Calculated properties

PBEsol gives La6Te4SO (C2/m) (at 2 GPa) a lowest optical phonon at the zone centre (negative if imaginary) of 51.58 cm⁻¹.
HSEsol gives Na2CuTaS4 (No. 121) a lowest optical phonon at the zone centre (negative if imaginary) of 63.18 cm⁻¹.
optPBE-vdW predicts that RuPtO4 (No. 65) has a lowest optical phonon at the zone centre (negative if imaginary) of -41.39 cm⁻¹.
EAM (force field) predicts that Ag5Pt (No. 47) has a lowest optical phonon at the zone centre (negative if imaginary) of 50.26 cm⁻¹.
HSE06 predicts that In3GaP3As (No. 8) (-1.2% biaxial strain in the (001) plane) has a lowest optical phonon at the zone centre (negative if imaginary) of 51.44 cm⁻¹.
r²SCAN gives stannite Cu2ZnGeTe4 a lowest optical phonon at the zone centre (negative if imaginary) of 55.31 cm⁻¹, a mean lattice thermal conductivity at 300 K of 10.14 W/(m K), a lattice thermal conductivity across the c axis at 300 K of 10.67 W/(m K), a lattice thermal conductivity along the c axis at 300 K of 9.067 W/(m K) and a mean lattice thermal conductivity at 300 K with a single isotope of each element of 10.41 W/(m K). Experiment gives it a thermal conductivity of 3.8 W/(m K) (295 K, less the electrons' part, room-temperature lattice conductivity).
HSE06 predicts that CsCo2P2 (No. 139) (-0.8% uniaxial strain along [001]) has a lowest optical phonon at the zone centre (negative if imaginary) of 74.55 cm⁻¹.
r²SCAN gives Mg2ScNbO6 (No. 146) a lowest optical phonon at the zone centre (negative if imaginary) of 213.0 cm⁻¹, a mean electronic relative permittivity of 4.196, a long-wavelength refractive index (mean over directions) of 2.048 and a birefringence (extraordinary less ordinary index) of -0.041.
r²SCAN predicts that cubic antiperovskite Ca3GeO (at 2 GPa) (remark: doubtful) has a lowest optical phonon at the zone centre (negative if imaginary) of 97.47 cm⁻¹.
HSE06+D3(BJ) predicts that IF3 (No. 36) (at 4 GPa) has a lowest optical phonon at the zone centre (negative if imaginary) of 46.50 cm⁻¹.
SevenNet-l3i5 (machine-learned potential) gives CaCo3B2 (No. 191) a lowest optical phonon at the zone centre (negative if imaginary) of 165.9 cm⁻¹.
r²SCAN predicts that NbAu5 (No. 65) (-1.6% uniaxial strain along [001]) has a lowest optical phonon at the zone centre (negative if imaginary) of 52.64 cm⁻¹.
HSE06 predicts that HfNiCuIn (No. 216) (-3% biaxial strain in the (001) plane) has a lowest optical phonon at the zone centre (negative if imaginary) of 135.2 cm⁻¹.
MACE-MPA-0 (machine-learned potential) gives BaRh2O6 (P-31m) (on the lattice of CaRh2O6) a lowest optical phonon at the zone centre (negative if imaginary) of 40.81 cm⁻¹.
r²SCAN gives K2HfH6 (P-62m) a lowest optical phonon at the zone centre (negative if imaginary) of 87.33 cm⁻¹, a mean electronic relative permittivity of 3.531, a long-wavelength refractive index (mean over directions) of 1.879 and a birefringence (extraordinary less ordinary index) of 0.181.
PET-OMat-S (machine-learned potential) predicts that Heusler Co2MnGa (+2% biaxial strain in the (111) plane, other dimensions held) has a lowest optical phonon at the zone centre (negative if imaginary) of 201.1 cm⁻¹.
PET-OMat-S (machine-learned potential) gives Mg2InAl3O8 (R-3m) a lowest optical phonon at the zone centre (negative if imaginary) of 143.2 cm⁻¹, a mean lattice thermal conductivity at 300 K of 16.65 W/(m K), a lattice thermal conductivity across the c axis at 300 K of 13.28 W/(m K), a lattice thermal conductivity along the c axis at 300 K of 23.40 W/(m K) and a mean lattice thermal conductivity at 300 K with a single isotope of each element of 16.77 W/(m K).
PBEsol gives KLiRbIrH6 (No. 216) a lowest optical phonon at the zone centre (negative if imaginary) of -344.9 cm⁻¹, a mean electronic relative permittivity of 3.714, a long-wavelength refractive index (mean over directions) of 1.927 and a birefringence (extraordinary less ordinary index) of 0.000.
PBEsol predicts that Ni2ZnGe (No. 123) has a lowest optical phonon at the zone centre (negative if imaginary) of 81.33 cm⁻¹.
r²SCAN gives Ga3AlAsSb3 (P3m1) a lowest optical phonon at the zone centre (negative if imaginary) of 40.45 cm⁻¹.
PBEsol predicts that Cd4Hg3S6Se (R3m) (at 1 GPa) has a lowest optical phonon at the zone centre (negative if imaginary) of 15.47 cm⁻¹.
PBEsol predicts that GeSe2O6 (P21/c) (-1% biaxial strain in the (100) plane) has a lowest optical phonon at the zone centre (negative if imaginary) of 78.56 cm⁻¹, a mean electronic relative permittivity of 3.718 and a long-wavelength refractive index (mean over directions) of 1.928.
PET-OMat-S (machine-learned potential) predicts that NbNi6Sn (P4/mmm) has a lowest optical phonon at the zone centre (negative if imaginary) of 118.6 cm⁻¹.
WC gives wurtzite CdTe (P63mc) a lowest optical phonon at the zone centre (negative if imaginary) of 26.99 cm⁻¹.